{"formula": "Y2Sc2BN5", "sg": "I4/mmm", "xc": "PBE", "calculated band gap [eV]": 0.00}
{"formula": "La5In3", "sg": "P63/mcm", "xc": "PET-OMAD-S (machine-learned potential)", "remark": "doubtful: it relaxed to a cell whose proportions differ from the given one's by over 8%", "formation energy [eV/atom]": -0.39}
{"formula": "β′-ZnAg", "sg": "Pm-3m", "xc": "RPBE", "volume [Å³/atom]": 16.8, "lab value": "volume = 15.72 Å³/atom (diffraction)"}
{"formula": "ordered Ta1.5Nb0.5O5", "sg": "Amm2", "case": "biaxially strained by +0.8% in the (001) plane", "xc": "SevenNet-l3i5 (machine-learned potential)", "volume [Å³/atom]": 18.1}
{"formula": "HfNb2TiC4", "sg": "C2/m", "xc": "PBEsol", "density of states within about 0.2 eV of the Fermi level [states/eV per atom]": 0.316}
{"formula": "ilmenite-type magnesium metastannate", "xc": "HSE06@PBE", "calculated smallest direct gap [eV]": 4.307}
{"formula": "WNbSSe3", "sg": "P3m1", "xc": "optB88-vdW", "calculated band gap [eV]": 0.00}
{"formula": "body-centered cubic gold", "xc": "MS2", "mean Fermi velocity [10⁵ m/s]": 14.30, "elastic constant C11 [GPa]": 169.7, "elastic constant C12 [GPa]": 178.8, "elastic constant C44 [GPa]": 72.71}